formula & symmetry & case & method & result & experiment \\
\hline
tetragonal BiOBr & - & - & PBEsol & unit-cell edge length a 3.905 angstrom; cell parameter along the c axis 8.308 angstrom & a = 3.916, c = 8.077 Å (diffraction) \\
rock-salt YN & Fm$\bar{3}$m & with r2SCAN cell and atomic positions & G0W0@r2SCAN & calculated smallest direct band-gap energy E$_g$,dir 1.61 eV & smallest direct gap = 1.45 eV (powder, optical absorption edge) \\
Heusler Ni2NbGa & Fm-3m & - & HSE06 & unit-cell edge length a 5.927 angstrom & a = 5.958 Å (Cu2MnAl type) \\
monticellite (CaMgSiO4) & Pnma & - & r2SCAN & cohesive energy 6.05 eV per atom & - \\
CeCoIn5 & P4/mmm, No. 123 & - & revPBE+D3 & spin magnetic moment μ$_S$ on the cerium atom 0.68 Bohr magnetons; spin magnetic moment μ$_S$ on the cobalt atom 0.01 Bohr magnetons & - \\
AlTa$_4$C$_3$ MAX phase & - & - & revPBE & bulk modulus B$_0$ 229 GPa & bulk modulus = 260 GPa \\
Ni$_2$SiO$_4$ spinel & - & - & PBEsol, Reuss's bound at 300 K, on the crystal relaxed again in that & bulk modulus B$_0$ 213 GPa & bulk modulus = 216 GPa (γ (spinel), adiabatic, ultrasonic) \\
huanzalaite (WMgO$_4$) & - & - & PBE+D3, under hydrostatic pressure & bulk modulus B$_0$ 141 GPa & bulk modulus = 160 GPa (wolframite, powder, high-pressure x-ray diffraction) \\